Computed values

1. NbAu (space group P4/mmm), under biaxial strain of +1% in the (001) plane: rSCAN density of states within about 0.2 eV of the Fermi level 0.710 states/eV per atom, mean Fermi velocity 5.786 10⁵ m/s
2. NaBaLaBr6 (space group P3): DFT-r2SCAN (remark: doubtful) hole mass (harmonic mean over directions) 0.916 m_e
3. CuS (space group C2/m): MACE-MPA-0 (machine-learned potential) formation energy -0.1 eV per atom; vs experiment: CuS (P63/mmc): formation enthalpy = -53.1 kJ/mol (298 K)
4. CoPdS2 (space group P-6m2): DFT-r2SCAN density 6.192 g/cm³, mean distance to the nearest neighbour 2.256 Å, lattice constant a 3.138 Å, lattice constant c 7.217 Å, mean distance from the Co site to its 6 nearest neighbours 2.250 Å
5. C8H20AuF6N4P (space group C2/m), under 3 GPa: r²SCAN+D3(BJ) (remark: doubtful) electron effective mass 1.60 electron masses
6. C26H18N4Ni (space group Cmc21): DFT-HSE06 theoretical smallest direct gap 2.227 eV, hole mass (harmonic mean over directions) 2.380 m_e
7. ScAl6BAs8 (space group P3m1): SevenNet-l3i5 (machine-learned potential) formation energy -0.4 eV per atom
8. TiAl2 (space group I41/amd), under 15 GPa: SOGGA volume 14 Å³ per atom; vs experiment: TiAl2 (Cmmm) at ambient pressure: volume = 16.09 Å³/atom (diffraction)
9. Fe5Pt4Mn (space group P4/mmm): DFT-HSE06 density of states within about 0.2 eV of the Fermi level 0.401 states/eV per atom, spin polarisation near the Fermi level -50.60 %, largest spin moment on one atom 3.947 μB
10. VSSe (space group Cm), ferromagnetic order: rev-vdW-DF2 volume 18 Å³ per atom
11. CuZnS2O8 (space group C2/m): DFT-r2SCAN magnetic moment 0.1 μB per atom
12. ordered Sc2CS0.5Te0.25Se0.25 (space group Imm2): DFT-r2SCAN volume 16 Å³ per atom